Ag$_3$CuS$_2$ [I4$_1$/a, #88] by r2SCAN => median optical excitation energy 4.118 eV
IrSnTe4 [C2/m] by HSE06 => mean density of states in a window of roughly ±0.4 eV centred on E$_F$ 0.376 states/eV per atom
CsPrCdSe3 [Cmcm] by PBEsol => volume per atom 31.9 Å3/atom; vs experiment: volume = 32.43 Å³/atom (153 K, diffraction)
KYbSe$_2$ [P6$_3$/mmc, #194] by PET-OMat-S (machine-learned potential) => volume per atom 28.7 Å3/atom; vs experiment: KYbSe2 (R-3m): volume = 27.68 Å³/atom (293 K, diffraction)
CaYCu$_4$ [F$\bar{4}$3m, #216] by r2SCAN => volume per atom 17.0 Å3/atom
SrCaSCl$_2$ [P2/m, #10] by rev-vdW-DF2 => orientationally averaged effective hole mass (harmonic average) 1.035 mₑ
MoRh [Cmmm, #65], using the NbRh cell parameters by r2SCAN => average nearest-neighbor distance 2.630 Å, avg. NN distance at the Mo site (11 neighbors) 2.778 Å
alpha-PbO, +6.75% [100]/[001] shear strain by HSE06 => computed minimum direct band gap 3.248 eV; vs experiment: unstrained PbO (P4/nmm): smallest direct gap = 2.84 eV (300 K, optical absorption)
KMnVF6 [P312], -2% biaxial strain in the (0001) plane by HSE06 => computed VBM–CBM gap 3.57 eV
Hg$_3$HfSe$_2$Br$_6$ [P2$_1$/c, #14], +1.12% [100]/[010] shear strain by PBEsol (remark: doubtful) => CBM effective mass 0.40 mₑ
ZrCoSi [Pnma], -3% biaxial strain in the (100) plane by PBEsol+DMFT => maximum long-time d-shell magnetic moment in the paramagnetic phase 0.127 μ_B, max. instantaneous d moment 1.397 μ_B, quasiparticle mass renormalisation 1.161
AgCuMgSiS$_4$ [I$\bar{4}$, #82] by PET-OMAD-S+D3(BJ) (machine-learned potential) => min. optical phonon freq. at Γ (imag. as negative) 63.93 cm-1
CuZnHgBTe$_4$ [I$\bar{4}$, #82] by PBEsol => orientationally averaged effective hole mass (harmonic average) 0.125 mₑ
CdAl$_2$O$_4$ [P2$_1$/m, #11] by r2SCAN => heat of formation -2.74 eV per atom; vs experiment: CdAl2O4 (cubic): formation enthalpy = -2.8382 eV/atom (298 K)
ScCuGa$_2$ [Cmcm, #63] by BEEF-vdW => volume per atom 16.6 Å3/atom
AlBiHfPt2Zr [I-4] by PBEsol => computed VBM–CBM gap 0.92 eV
Sn4Hg2S3Te3 [Pm], at 4 GPa by HSE06 => volume per atom 27.4 Å3/atom
LaMnIrP$_2$ [F222, #22] by MACE-MPA-0 (machine-learned potential) => heat of formation -0.98 eV per atom
Li$_3$PO$_4$ [I$\bar{4}$2m, #121] by r2SCAN => computed VBM–CBM gap 6.92 eV; vs experiment: Li3PO4 (γ, Pnma): band gap = 8.0 eV (single crystal)
C$_6$H$_6$BrN [P2$_1$/m, #11] by HSE06+D3(BJ) (remark: doubtful) => CBM effective mass 4.24 mₑ
Se [C2/c, #15], +0.5% isotropic strain within the (001) plane by r2SCAN+D3(BJ) => maximum distance from Se to its first-shell neighbors 2.367 Å, lattice strain perpendicular to the (001) planes -0.402 %
PbZnTe$_2$ [P3m1, #156] by PBEsol+D3 (remark: doubtful: it includes the strain energy of another functional's geometry) => heat of formation -0.17 eV per atom
monoclinic CdLaAu2Zn2 [C2/m], using the MgLaAu2Zn2 cell parameters by PBEsol => mean density of states in a window of roughly ±0.2 eV centred on E$_F$ 0.538 states/eV per atom, G$_{Hill}$ 26.73 GPa, VRH Young's modulus 73.35 GPa, Poisson's ratio (Voigt–Reuss–Hill average) 0.372, v$_L$ (polycrystal) 3.487 km s⁻¹, transverse acoustic velocity v$_T$ in polycrystalline form 1.575 km s⁻¹
RuRh$_2$In$_3$ [P4/mmm, #123] by r2SCAN => volume per atom 16.5 Å3/atom
ScInS2 [P63/mmc], -0.5% biaxial strain in the (10-10) plane by r2SCAN => volume per atom 22.4 Å3/atom
LiYbAg$_2$Sb$_2$ [P$\bar{3}$m1, #164], +3% isotropic strain within the (0001) plane by r2SCAN (remark: doubtful) => energy difference ΔE with respect to the unstrained lattice 13.68 meV per atom
FeCo3Pd3 [Imm2], at 8 GPa by PBEsol => mean density of states in a window of roughly ±0.2 eV centred on E$_F$ 0.814 states/eV per atom, spin polarization near the Fermi level -65.92 %, highest spin moment of any atom 2.756 μ_B
SrTaNO$_2$ [Ima2, #46] by PBEsol => volume per atom 13.0 Å3/atom
SnTe2 [P-6m2] by HSE06 => computed VBM–CBM gap 0.00 eV
Hf$_4$ScGaN$_2$ [P$\bar{6}$m2, #187] by MS1 (remark: doubtful: it includes the strain energy of another functional's geometry) => heat of formation -1.01 eV per atom
Ti$_2$Sn [P6$_3$/mmc, #194], -2.4% isotropic strain within the (10$\bar{1}$0) plane by HSE06 => energy difference ΔE with respect to the unstrained lattice 17.93 meV per atom, average in-plane stress (tensile positive) -7.019 GPa
BaCu$_2$O$_2$ [I4$_1$/amd, #141] by HSEsol => computed minimum direct band gap 2.575 eV